Computed values

Task: estimate the r2SCAN result for T2-phase NaNbO₃.
Answer: formation energy from the elements -2.78 eV/atom
When NaNbO3 (orthorhombic perovskite, Pbcm) is measured, the formation enthalpy is -1299 kJ/mol, or -2.692 eV/atom (powder, 298 K, oxide melt solution calorimetry with thermochemical cycle).

Task: estimate the PBE result for FeNiC₂O₆ (space group R-3, rhombohedral) (remark: not the ground state).
Answer: magnetization M 0.21 μ_B/atom

Task: estimate the HSEsol result for a free-standing 2D crystal of Bi₅SbTe₉ (+1% in-plane biaxial strain).
Answer: computed smallest valence-to-conduction band gap at the same k-point 1.497 eV

Q: What does PBE give for rhombohedral perovskite KNbO₃ (+1% uniaxial strain parallel to [0001])?
A: The avg. transverse strain ε_T is -0.159 %.

Task: estimate the PBEsol+SOC result for a sheet of HfTaSe4 (+1.5% biaxial strain in its plane).
Answer: work function Φ 4.94 eV

Task: estimate the PBE result for TiHfCo₂Si₂ (space group P2₁/m, monoclinic).
Answer: density of electronic states g(E) within roughly 0.4 eV on either side of the Fermi level 0.763 states/eV per atom

Task: estimate the PBE result for Sc₂PbZrO₆ (space group Pmn2₁, orthorhombic) (+3% uniaxial strain parallel to [100]).
Answer: unit cell dimension a 8.224 angstrom, b 5.792 angstrom, lattice parameter c 5.464 angstrom, density ρ 6.180 g cm⁻³, average nearest-neighbour interatomic distance 2.130 angstrom and shortest O–neighbor distance in the first coordination shell 2.058 angstrom

Task: estimate the PBEsol result for AlBNSb (space group R3m, rhombohedral) (remark: without LO-TO splitting).
Answer: ω_max(Γ) 817 1/cm

Q: What does rigid-ion Morse (force field) give for cubic BaTiO₃ (space group Pm-3m, cubic) (-0.8% (001) biaxial strain) (remark: without LO-TO splitting)?
A: The ω_max(Γ) is 652 1/cm.
In experiments on unstrained BaTiO3 (tetragonal perovskite, P4mm), the highest zone-centre phonon is 520 cm⁻¹ (powder, 300 K, Raman spectroscopy).

Task: estimate the PBE+D3 result for GeSSe (space group P3m1, trigonal) (+0.5% uniaxial strain parallel to [1-100]).
Answer: volume 21.7 A^3/atom

Task: estimate the RPBE result for Ga₃PAsSb (space group P3m1, trigonal).
Answer: volume 26.0 A^3/atom

Q: What does HSE06@PBE give for Ge₃Si₃N₈ (space group Pm, monoclinic) (+1% axial strain along [100] at fixed cross-section)?
A: The computed band gap E_g is 4.49 eV.

Task: estimate the rev-vdW-DF2 result for BN (space group P-6m2, hexagonal).
Answer: G_H 95.62 GPa, VRH-averaged elastic modulus E 233.8 GPa, elastic constant C11 885.2 GPa, elastic constant C12 200.8 GPa and elastic constant C13 0.40 GPa
Experiment gives BN (zincblende, F-43m) a shear modulus of 399 GPa (single crystal, Brillouin scattering). Experiment gives BN (α, P63/mmc) a Young's modulus of 84.83 GPa (ceramic, 298 K, hot-pressed, parallel to pressing direction).

Task: estimate the revTPSS result for a free-standing 2D crystal of WCrO₆ (remark: doubtful).
Answer: electron affinity χ 7.99 eV

Task: estimate the HSE06 result for a free-standing 2D crystal of Sc₂Te₃ (+1% uniaxial strain along the shortest lattice vector).
Answer: computed smallest valence-to-conduction band gap at the same k-point 1.959 eV

Task: estimate the PBEsol result for Ba₄Sb₃ (space group I-43d, cubic) (in the Ba₄Bi₃ lattice) (remark: doubtful).
Answer: density of electronic states g(E) within roughly 0.4 eV on either side of the Fermi level 0.645 states/eV per atom

Task: estimate the rVV10 result for rhombohedral CrCl₃.
Answer: volume 22.3 A^3/atom
In experiments on CrCl3 (P3212), the volume is 22.60 Å³/atom (diffraction).

Task: estimate the PBEsol result for GeV3C3Sn (space group Pmm2) (at 6 GPa).
Answer: volume 13.7 A^3/atom

Q: What does TPSS give for BaSrZr₂O₆ (space group P4/mmm, tetragonal) (+2.4% uniaxial strain parallel to [001])?
A: The volume is 14.9 A^3/atom.

Task: estimate the PET-MAD-S 1.6 (machine-learned potential) result for Nb2AgCu (space group P4mm).
Answer: bulk modulus B 140 GPa

Task: estimate the SCAN result for BaMn₂As₂ (space group I4/mmm, tetragonal) (under 20 GPa).
Answer: magnetization M 0.82 μ_B/atom

Q: What does PET-OMat-S+D3(BJ) (machine-learned potential) give for CdCl2 (space group R-3m) (-2% uniaxial strain along [11-20])?
A: The volume is 25.0 A^3/atom.
Measurements on unstrained CdCl2 (R-3m) find a volume of 24.94 Å³/atom (diffraction).

Q: What does PBE0 give for PbSnP₂ (space group R3m, rhombohedral)?
A: The computed smallest valence-to-conduction band gap at the same k-point is 1.885 eV.

Q: What does PBEsol give for Nb₂CN (space group P3m1, trigonal) (+3.6% uniaxial strain parallel to [1-100])?
A: The unit cell dimension a is 3.338 angstrom, the lattice parameter c is 5.710 angstrom, the density ρ is 6.562 g cm⁻³, the average nearest-neighbour interatomic distance is 2.017 angstrom, the shortest N–neighbor distance in the first coordination shell is 2.015 angstrom and the maximum first-shell N–neighbour separation r_max is 2.097 angstrom.

Q: What does PBE give for RuNi₂Si₆ (space group P-3m1, trigonal) (+1.6% (0001) biaxial strain)?
A: The density of electronic states g(E) within roughly 0.2 eV on either side of the Fermi level is 0.267 states/eV per atom.

Task: estimate the PBE+U result for CsMnSe₂O₈ (space group C2, monoclinic).
Answer: volume 18.9 A^3/atom

Task: estimate the MACE-MPA-0+D3(BJ) (machine-learned potential) result for TiSiO₄ (space group P6₃mc, hexagonal).
Answer: frequency of the lowest Γ-point optical mode (negative values denote imaginary frequencies) -81.69 1/cm

Q: What does PBE give for Al₂Mo (space group P4/mmm, tetragonal)?
A: The ρ × λ parallel to the c axis is 16.15 10⁻¹⁶ Ω m².

Q: What does PET-OMat-S (machine-learned potential) give for Co₃NiCu₃In (space group P-6m2, hexagonal)?
A: The elastic constant C44 is 43.56 GPa.

Task: estimate the PBEsol result for a sheet of WMoTe4.
Answer: average nearest-neighbour interatomic distance 2.708 angstrom, vertical distance between the top and bottom atoms 3.617 angstrom, unit cell dimension a 3.495 angstrom, b 6.051 angstrom and average Te-site bond length (3 nearest neighbors) 2.709 angstrom

Task: estimate the MACE-MPA-0 (machine-learned potential) result for B4N3P (space group Cm) (+2.4% shear strain between [010] and [100]).
Answer: E_strained − E_unstrained 1.728 meV per atom and tangential stress 3.082 GPa

Task: estimate the PBEsol result for In₂Al₃P₅ (space group Imm2, orthorhombic) (+1% (100) biaxial strain).
Answer: unit cell dimension a 3.951 angstrom, b 20.12 angstrom, lattice parameter c 5.677 angstrom, density ρ 3.425 g cm⁻³, average nearest-neighbour interatomic distance 2.409 angstrom and shortest P–neighbor distance in the first coordination shell 2.371 angstrom